Calculated properties

Within optB88-vdW, Ba2TiSnO6 [P4/mmm] is found to have a volume of 13.6 Å³/atom.
Within DFT-PBEsol, HfFeGe [P-62m] is found to have a density of states within about 0.2 eV of the Fermi level of 0.574 states/eV per atom.
Within DFT-PBE, CV2 [P-3m1] is found to have a lowest optical phonon at the zone centre (negative if imaginary) of 217.2 cm⁻¹.
Within DFT-PBEsol, rutile-type nickel fluoride ((001) in-plane biaxial strain of +1.6%) (remark: without LO-TO splitting) is found to have a top optical phonon of 470 cm-1.
ZrNiAl-type LaPdSn was studied in DFT (LDA), where its calculated band gap equals 0.00 eV.
Ba3Au2 [R-3] ((0001) in-plane biaxial strain of +1%) was studied in DFT-PBEsol, where its volume equals 36.3 Å³/atom.
Within PBE+D3(BJ), ordered Cd0.5Zn0.5O [Pmc2_1] ((010) in-plane biaxial strain of +1.5%) is found to have an energy relative to the unstrained cell of 2.187 meV/atom and a mean in-plane stress, positive in tension of 1.710 GPa.
tellurium-I (-4.5% uniaxial deformation along [1-100], cell otherwise fixed) was studied in PBE+D3(BJ) (remark: without LO-TO splitting), where its top optical phonon equals 131 cm-1. Experiment gives unstrained Te (crystalline tellurium (helical chains), P3121) a highest zone-centre phonon of 144 cm⁻¹ (Raman spectroscopy).
lithium tellurite (Li2TeO3) [Cc] was studied in DFT-PBE, where its calculated smallest direct gap equals 3.138 eV.
Cr2Fe2C [P4/mmm] (-1% strain applied along the [001] axis) was studied in MACE-MPA-0 (machine-learned potential), where its energy relative to the unstrained cell equals 1.227 meV/atom and its uniaxial stress, positive in tension equals -3.739 GPa.
K2PdBr4 [P4/mmm] was studied in HSE06@PBE, where its calculated band gap equals 2.58 eV. In the lab, it shows an optical gap of 1.82 eV (single crystal, 8 K, optical absorption).
Within PBE+D3(BJ), tetradymite-type Sb2SeTe2 is found to have a lattice constant a of 4.188 Å, a lattice constant c of 29.31 Å, a density of 6.463 g/cm³, a mean distance to the nearest neighbour of 2.987 Å, a shortest distance from Te to its first shell of neighbours of 2.985 Å and a longest distance from Te to its first shell of neighbours of 2.985 Å. Measurements on it find a = 4.188, c = 29.937 Å (302 K, diffraction).
VSnSe4 [P3m1] was studied in DFT (r2SCAN), where its net moment equals 0.18 μB/atom.
Within SevenNet-l3i5 (machine-learned potential), Ga4Sb3Bi [P-4m2] is found to have a volume of 30.5 Å³/atom.
Within DFT (LDA), rock salt silver fluoride (+1.2% strain applied along the [001] axis) is found to have a mean Fermi velocity of 2.271 10⁵ m/s, an energy relative to the unstrained cell of 0.032 meV/atom and a uniaxial stress, positive in tension of 0.282 GPa.
Within DFT-PBE, Mo2ZrN3 [P-3m1] ((0001) in-plane biaxial strain of -2%) is found to have a lattice constant a of 2.938 Å, a lattice constant c of 16.81 Å, a density of 8.591 g/cm³, a mean distance to the nearest neighbour of 2.161 Å, a shortest distance from N to its first shell of neighbours of 2.109 Å and a longest distance from N to its first shell of neighbours of 2.328 Å.